{"formula": "β-indium monoselenide", "xc": "PBE+D3(BJ)", "a [Å]": 4.033, "c lattice constant [Å]": 16.76, "density [g/cc]": 5.452, "nearest-neighbor distance averaged over all atoms [Å]": 2.660, "measured": "a = 4, c = 16.62 Å (β, exfoliated flakes, X-ray diffraction), density 5.55 g/cm³ (hexagonal)"}
{"formula": "tetragonal Ti2CN", "sg": "P4/mmm, no. 123", "xc": "PET-OMat-S (machine-learned potential)", "remark": "without LO-TO splitting", "ω_max(Γ) [1/cm]": 609}
{"formula": "rhombohedral Ge5Si9", "sg": "R3m, no. 160", "case": "+1.5% biaxial strain in the (10-10) plane", "xc": "GGA-PBE", "computed bandgap energy [eV]": 0.23}
{"formula": "SnS", "sg": "Pnma", "case": "-2.4% biaxial strain in the (010) plane, other dimensions held", "xc": "GGA-PBEsol", "remark": "doubtful: the k-points may have missed a band edge, or a crossing of bands", "computed bandgap energy [eV]": 0.49, "measured": "unstrained SnS (orthorhombic (GeS-type, Pnma)): band gap 1.16 eV (single crystal, 20 K, x-polarised optical absorption)"}